MgS (F-43m, no. 216) | DD-RSH-CAM | computed band gap 5.53 eV
NaCl-type CdS, +2% biaxial strain in the (001) plane | mBJ | computed band gap 1.54 eV; vs measured: unstrained CdS (hexagonal, P63mc): band gap = 2.42 eV
AgRbBr$_{2}$ (R-3m, no. 166) | HSE12s | computed band gap 3.76 eV
Cr$_{4}$ZrHf (F-43m, no. 216) | HSE06 | computed band gap 0.00 eV
Sn$_{6}$STe$_{5}$ (P-3m1, no. 164), -4.5% biaxial strain in the (10-10) plane, other dimensions held | HSE06 | computed band gap 0.00 eV
CdAgNaGeSe$_{4}$ (I-4, no. 82), +1% uniaxial strain along [100] | evGW@r2SCAN | computed band gap 2.20 eV
rhombohedral BaTiO3 (R3m), +1% biaxial strain in the (10-10) plane | RS-DDH | computed band gap 3.88 eV; vs measured: unstrained BaTiO3 (perovskite, P4mm): band gap = 3.3 eV (approximate)
Zn2Ge2P3Sb (C2), -1.2% uniaxial strain along [010] | r2SCAN | computed band gap 0.99 eV
RuCoIr$_{8}$ (P4/m, no. 83) | vdW-DF-cx | computed band gap 0.00 eV
Zn$_{4}$S$_{2}$SeTe (R3m, no. 160) | HSE06 | computed band gap 1.24 eV
Rb$_{3}$ClI$_{2}$ (P-3m1, no. 164), on the lattice of Cs3ClI2 | HSE06 | computed band gap 4.50 eV
B5Bi2As2Sb (R3m) | optB88-vdW | computed band gap 0.40 eV
CaAg5Si (P4/mmm), on the lattice of CaPd5Si | r2SCAN | computed band gap 0.00 eV
Zn$_{4}$MgSe$_{5}$ (I-4m2, no. 119), -4.5% biaxial strain in the (001) plane, other dimensions held | HSE06 | computed band gap 2.96 eV
Hf$_{2}$H$_{4}$SeS$_{3}$ (Cm, no. 8) | HSE06+D3(BJ) | computed band gap 1.59 eV
CuBiO$_{4}$ (Cmmm, no. 65), +1% biaxial strain in the (001) plane, other dimensions held | HSE06 | computed band gap 0.00 eV
BiIn (P4/nmm, no. 129) | r2SCAN | computed band gap 0.00 eV
Ge$_{3}$Se$_{4}$O$_{2}$ (P1, no. 1), +2.4% biaxial strain in the (010) plane, other dimensions held | MGGAC | computed band gap 2.12 eV
TaZrSi (I4/mmm, no. 139), +3% shear strain between [001] and [100] | HSE06 | computed band gap 0.00 eV
IrLaAs (I4$_{1}$md, no. 109) | PBEsol | computed band gap 0.00 eV; vs measured: band gap = 0 eV (a metal, no gap)
hexagonal FeGe (P6/mmm, no. 191), -3.6% uniaxial strain along [1-100], other dimensions held | PBEsol | computed band gap 0.00 eV; vs measured: unstrained FeGe (hexagonal kagome (CoSn type), P6/mmm): band gap = 0 eV (metallic, no gap)
zinc-blende BP (F-43m), -3.6% biaxial strain in the (111) plane, other dimensions held | evGW0@PBEsol | computed band gap 1.69 eV; vs measured: unstrained BP (F-43m): band gap = 2.1 eV (indirect)
Al$_{3}$PtTi$_{2}$ (R-3m, no. 166) | LDA | computed band gap 0.00 eV
MgZnS2 (I-42d), at 4 GPa | DD-r2SCANH | computed band gap 5.06 eV
GaScN2 (C2/m) | HSE06 | computed band gap 2.31 eV
NbZrGe$_{2}$O$_{8}$ (Immm, no. 71), at 5 GPa | PBEsol | computed band gap 0.00 eV
Al$_{4}$GaInN$_{3}$P$_{3}$ (Cm, no. 8) | TPSS | computed band gap 0.34 eV
Ru$_{4}$V$_{3}$Ti (P4/mmm, no. 123) | HSEsol | computed band gap 0.00 eV
CaPdF$_{6}$ (R-3, no. 148) | TASK | computed band gap 2.68 eV
TaSi (Pnma, no. 62) | vdW-DF2 | computed band gap 0.00 eV
Y2SiSe (R-3m) | r2SCAN | computed band gap 0.00 eV
TiZr$_{2}$HfO$_{8}$ (Cmm2, no. 35) | SCAN | computed band gap 3.08 eV